| Formula | Space group | Case | Method | Remark | Result | measured |
|---|---|---|---|---|---|---|
| Pb4Ge2Se4TeS | Amm2 | - | PBEsol | - | harmonic mean of the directional hole effective masses 0.211 m₀ | - |
| WMo3S4Se4 | P3m1 | +2.4% biaxial strain in the (0001) plane, other dimensions held | PBE+D3(BJ) | - | energy relative to the unstrained structure 15.86 meV per atom; average in-plane normal stress (+ tensile, − compressive) 5.635 GPa | - |
| hexagonal zirconium orthosilicate (ZrSiO4) | P-6m2 | - | PBEsol | - | mean atomic volume 23.4 Å³ per atom | ZrSiO4 (I41/amd): volume = 10.93 Å³/atom (diffraction) |
| Cu3SbTe4 | Pm-3m | - | PBEsol | - | formation energy from the elements 0.23 eV per atom | - |
| cubic Laves phase Au2Pb | - | under biaxial strain of -1.6% in the (001) plane | PET-OMAD-S (machine-learned potential) | - | energy relative to the unstrained structure 1.432 meV per atom; average in-plane normal stress (+ tensile, − compressive) -0.808 GPa | - |
| wurtzite cadmium(II) oxide | P63mc | - | MACE-MPA-0 (machine-learned potential) | - | mean atomic volume 17.0 Å³ per atom | CdO (Fm-3m): volume = 12.94 Å³/atom (diffraction) |
| tetragonal CdBe4Se5 | I-4m2 | - | PBE | - | formation energy from the elements -0.71 eV per atom | - |
| monoclinic Si2GeN4 | P21/m | uniaxially strained by +2% along [100] | PBE | - | electron effective mass m* 0.52 m₀ | - |
| Ta2TiC3 | Immm | - | r2SCAN | - | mean atomic volume 10.8 Å³ per atom | - |
| rhombohedral Ti2CSi | R-3m | under biaxial strain of -0.75% in the (10-10) plane | RPBE | - | mean atomic volume 13.3 Å³ per atom | - |
| rhombohedral WCu | R-3m | under biaxial strain of -1.5% in the (0001) plane | EAM (force field) | - | energy relative to the unstrained structure 7.072 meV per atom; average in-plane normal stress (+ tensile, − compressive) -5.103 GPa | - |
| cubic Ni3Pd | Fm-3m | P = 8 GPa | LDA | - | magnetic moment 0.37 μ_B/atom | Ni0.75Pd0.25 (alloy, Fm-3m) at ambient pressure: saturation moment per atom = 0.59 μB |
| Y5Mn2Fe8 | I41/a | - | PBE | - | mean atomic volume 15.9 Å³ per atom | - |
| cubic rubidium lead fluoride (RbPbF3) | Pm-3m | P = 2 GPa | LDA | doubtful; without LO-TO splitting | highest-frequency Γ mode without LO–TO splitting 254 1/cm | - |
| Co2AgCu2 | R-3m | +2.25% shear strain between [0001] and [1-100] | PBEsol | - | magnetic moment 0.64 μ_B/atom | - |
| Sn2PbSi5 | Cm | - | PBE | - | frequency of the lowest Γ-point optical mode (negative values denote imaginary frequencies) 43.05 1/cm | - |
| body-centered cubic elemental silver | - | - | SCAN | - | mean atomic volume 17.1 Å³ per atom | Ag (Fm-3m): volume = 17.06 Å³/atom (diffraction) |
| Fe6Co5Ni | Cmmm | +1% biaxial strain in the (100) plane | PBE | - | unit-cell parameter a 5.606 angstrom; cell length b 17.13 angstrom; cell length c 2.892 angstrom; mass per unit volume 8.232 g/cc; nearest-neighbor distance averaged over all atoms 2.463 angstrom; min. Ni–1NN distance 2.479 angstrom | - |
| In2Ge2O7 | Fd-3m | +1% biaxial strain in the (001) plane | r2SCAN | - | mean atomic volume 10.7 Å³ per atom | unstrained In2Ge2O7 (C2/m): volume = 12.54 Å³/atom (diffraction) |
| rhombohedral SnGeSi8 | R3m | +1.5% biaxial (0001) strain at constant perpendicular cell length | HSE06 | doubtful: the step to a band edge, which was taken from another method's bands, may not hold here | calculated energy gap 0.72 eV | - |
| tetragonal strontium dicarbide | I4/mmm | uniaxially strained by +3% along [110], zero transverse strain | PBE | without LO-TO splitting | highest-frequency Γ mode without LO–TO splitting 1858 1/cm | unstrained SrC2 (I4/mmm): highest zone-centre phonon = 1850 cm⁻¹ (powder) |
| AlBN2 | P3m1 | - | rev-vdW-DF2 | - | calculated Eg (direct) 1.146 eV | - |
| GaAl6PAs6 | Imm2 | - | WC | doubtful: it includes the strain energy of another functional's geometry | formation energy from the elements -0.47 eV per atom | - |
| cubic aluminium phosphide (AlP) | F-43m | same cell size and shape as AlAs | PET-MAD-S 1.6 (machine-learned potential) | - | longitudinal acoustic velocity (polycrystalline average) 7.264 km/s; vt (polycrystal) 4.554 km/s; ΘD (elastic) 525.6 K | unstrained AlP (F-43m): Debye temperature = 687 K (300 K) |